DFT results

crystal  space group  case  theory  remark  result  measured
ordered In0.5Ga0.5As0.5Sb0.5  Pmm2  -  DFT-PBE  -  lowest q = 0 optical phonon frequency ν_opt (minus sign if imaginary) 49.01 1/cm  -
strontium hexaboride  Pm-3m  -  AM05  -  computed bandgap 0.00 eV  band gap 1.0 eV (cubic hexaboride (CaB6 type), 20 K, ARPES)
Al3ScO6  R3  -  DFT-PBE  -  average electron effective mass 2.66 m_0  -
ZrTiO4  I-4m2  -1% biaxial strain in the (001) plane  GW (G0W0@PBEsol)  -  computed bandgap 4.17 eV  unstrained ZrTiO4 (alloy, Pbcn): band gap 3.65 eV (diffuse reflectance at room temperature)
zirconium nitride  P-6m2  -  DFT-PBEsol  -  heat of formation -1.57 eV per atom  ZrN (B1, Fm-3m): formation enthalpy -365.5 kJ/mol
MoTi2N3  P-3m1  -  MACE-MPA-0 (machine-learned potential)  -  heat of formation -1.25 eV per atom  -
Sn2SbPCl2  -  nanosheet, on the lattice of Sn2AsPCl2  DFT-r2SCAN  doubtful  conduction band minimum below the vacuum level 3.85 eV  -
ordered Sb2Se0.5Te2.5  -  nanosheet, +2% biaxial strain in its plane  RPBE  -  computed bandgap 0.45 eV  -